A (010) slab of Zn2MgO3 (space group Cc) (outermost layer MgZnO2, subsurface Zn2O2, from the bulk band edges) was studied in hybrid DFT (HSE06), where its electron affinity equals 3.4 eV.

Within hybrid DFT (HSE06), the (10-14) surface of KCrO2 (space group R-3m) (ending in O over KCr, from the bulk band edges) is found to have an E_vac − E_VBM of 3.8 eV.

Within DFT (r2SCAN), a (112) slab of CaZrAs2O8 (space group I-4m2) (outermost layer 2 O, subsurface O) is found to have a surface energy γ of 1.4 J/m2.

Within DD-RSH-CAM, N_{O} in Hf2Y2O5Se2 (space group I4/mmm) (8g site at (0, 0.5, 0.1)) (remark: further charges may be stable) is found to have a charge-state transition level (0/1−) referenced to the VBM of 0.29 eV and a charge-state transition level (0/1−) under the CBM of 3.32 eV.

A (10-10) slab of hexagonal VBaS3 (outermost layer BaS, subsurface 2 S) was studied in DFT (r2SCAN), where its local magnetic moment of the topmost V atoms equals 1.13 Bohr magnetons.

As measured, Nb2BaO6 (C2221) has a volume of 13.76 Å³/atom (diffraction). Within DFT (r2SCAN), orthorhombic Nb2BaO6 (space group C2221) is found to have a volume per atom of 14 Å³ per atom.

A (101) slab of C16 NiZr2 (outermost layer Zr, subsurface Ni) was studied in DFT (r2SCAN), where its surface energy γ equals 1.9 J/m2.

A (10-12) slab of ZnAgLaAs2 (space group P3m1) (outermost layer As, subsurface Zn, from the bulk band edges) was studied in hybrid DFT (HSE06), where its electron affinity equals 3.5 eV.

Within r2SCAN with HSE06 band edges, Sm_{Cd} in Zn4CdSe4S (space group Imm2) (at the allowed chemical potentials that minimize its formation energy) is found to have an E_f(q = +1, EF = E_VBM) of -0.27 eV and an E_f(q = 0, EF = E_VBM) of 2.00 eV.

Neutral V_{Sc} in AuCu3-type Pd3Sc (Sc-rich regime) was studied in DFT (r2SCAN), where its formation energy of the unrelaxed defect equals 4.96 eV and its change in net magnetisation equals 0.0 Bohr magnetons.

A neutral Y vacancy in YIr4B4 (space group P42/n) (Y-rich) was studied in DFT (r2SCAN), where its energy of formation equals 4.3 eV.

Within r2SCAN with HSE06 band edges, Zn_{Ag} in kesterite-type ZnAg2GeS4 (Wyckoff position 2a (0, 0, 0)) (remark: further charges may be stable) is found to have an unpaired-electron count n_unp at a net charge of +1 of 0.00 and an unpaired-electron count n_unp at a net charge of 0 of 1.